DFT results

Na2CdGe2Se6 (space group Cc); OFR2; calculated smallest direct gap 1.64 eV
alpha-germanium; optB86b-vdW; polycrystalline shear modulus G 46.8 GPa; Young's modulus (isotropic average) 113 GPa; Poisson coefficient ν in the isotropic approximation 0.202; elastic stiffness coefficient c11 108 GPa; elastic stiffness coefficient c12 40.2 GPa; elastic stiffness coefficient c13 40.2 GPa; vs experimental value: shear modulus 54.5 GPa (isotropic aggregate from single-crystal data), Young's modulus 133 GPa (polycrystal, 298 K), Poisson's ratio 0.27 (298 K), C11 128.9 GPa (cubic, single crystal), C12 48 GPa (diamond)
NaCl-type gadolinium nitride; r2SCAN0; calculated smallest direct gap 1.29 eV; vs experimental value: GdN (rocksalt, Fm-3m): smallest direct gap 1.3 eV (film, 300 K, optical measurement)
defect chalcopyrite zinc thiogallate; RPBE; lattice constant a 5.466 Å; c 10.641 Å; vs experimental value: a = 5.274, c = 10.44 Å (defect chalcopyrite, 298 K, structure assignment uncertain)
Au2Er (space group I4/mmm, tetragonal); optB86b-vdW; lattice constant a 3.676 Å; c 8.939 Å; vs experimental value: a = 3.662, c = 8.92 Å (MoSi2 type)
nickel chromite (space group Fd-3m, cubic); HSE06 hybrid DFT; spin magnetic moment of Ni 1.68 μB; spin magnetic moment of Cr 2.44 μB; vs experimental value: NiCr2O4 (Fddd): ordered moment 1.83 μB (for Ni, 2 K, neutron powder diffraction), ordered moment 1.49 μB (for Cr, 2 K, neutron powder diffraction)
double perovskite strontium yttrium niobate; BLYP; mean atomic volume 14.8 Å³ per atom; vs experimental value: volume 14.05 Å³/atom (293 K, diffraction)
antiferroelectric potassium cyanide; HSEsol; ΔH_f -0.25 eV/atom; vs experimental value: KCN (Fm-3m): formation enthalpy -113 kJ/mol, or -0.39 eV/atom (298 K)
zinc-blende InP (space group F-43m); r2SCAN+D3; polycrystalline shear modulus G 34.4 GPa; Young's modulus (isotropic average) 88.9 GPa; Poisson coefficient ν in the isotropic approximation 0.291; elastic stiffness coefficient c11 100 GPa; elastic stiffness coefficient c12 56.0 GPa; elastic stiffness coefficient c13 56.0 GPa; vs experimental value: shear modulus 34.3 GPa (isotropic average of measured elastic constants), Young's modulus 92 GPa (zincblende, single crystal, 300 K, any direction within (111) plane, derived from measured elastic constants, ultrasound velocity), Poisson's ratio 0.369 (zincblende, single crystal, 300 K, stress and transverse strain within {111} plane, from measured elastic constants, ultrasonic wave velocities), C11 102.2 GPa (single crystal, 298 K), C12 57.3 GPa (zinc-blende, single crystal, 298 K, average of three measurements, ultrasound velocity)
corundum-type Nb2Mg4O9; r2SCAN+D3; ε_s 12.9; vs experimental value: static permittivity 12.4 (powder, microwave dielectric measurement)
X2-Y2SiO5 (space group C2/c); HSE06+D3; ΔH_f -3.60 eV/atom; vs experimental value: formation enthalpy -2868 kJ/mol (high-temperature drop solution calorimetry)
V4Ba3O13 (space group C2/c, monoclinic); DFT (PBE) (remark: it relaxed far from the starting structure); calculated smallest direct gap 3.00 eV
Mg3Sb2 (space group P-3m1); PET-OMATPES (a learned potential that was trained on r2SCAN), at its own relaxed structure and not DFT's; ΔH_f -0.48 eV/atom; vs experimental value: formation enthalpy -300 kJ/mol (hexagonal, 298 K)
rutile magnesium fluoride (space group P42/mnm, tetragonal); r2SCAN meta-GGA; high-frequency dielectric constant 1.95; vs experimental value: electronic permittivity 1.9 (rutile)
Bi2Ge3O9 (space group P63/m, hexagonal); r2SCAN0; ΔH_f -1.65 eV/atom
CsCl-type RhY; B3LYP; ΔH_f -1.16 eV/atom; vs experimental value: formation enthalpy -152.2 kJ/mol (powder, direct synthesis calorimetry at 1473 K)
1T-platinum disulfide, on the r2SCAN+rVV10 structure; DD-r2SCANH with spin-orbit coupling; calculated smallest direct gap 1.44 eV
palladium thiophosphate (space group P-3m1, trigonal), on the r2SCAN+rVV10 structure; HSE06 hybrid DFT; calculated smallest direct gap 2.79 eV
α-BeH2 (space group Ibam); PBE+D3; ΔH_f -0.03 eV/atom; vs experimental value: BeH2 (amorphous): formation enthalpy -19 kJ/mol
alpha-calcium; r2SCAN meta-GGA; elastic stiffness coefficient c33 22.6 GPa; elastic stiffness coefficient c44 16.5 GPa; elastic stiffness coefficient c66 16.5 GPa; vs experimental value: C44 14 GPa (single crystal)
lutetium (space group P63/mmc, hexagonal); BEEF-vdW; spin magnetic moment of Lu 0.00 μB
rutile nickel fluoride (space group P42/mnm, tetragonal); optB88-vdW (remark: in its own antiferromagnetic order); net spin moment 0.00 Bohr magnetons per atom
rock-salt lithium bromide; BEEF-vdW; lattice constant a 5.514 Å; vs experimental value: a = 5.49 Å (NaCl structure, x-ray diffraction)
orthorhombic La4310 (space group Cmce, orthorhombic); r2SCAN meta-GGA; lattice constant a 5.407 Å; b 27.871 Å; c 5.498 Å; vs experimental value: a = 5.413, b = 27.96, c = 5.462 Å (diffraction, on the paper's own axes)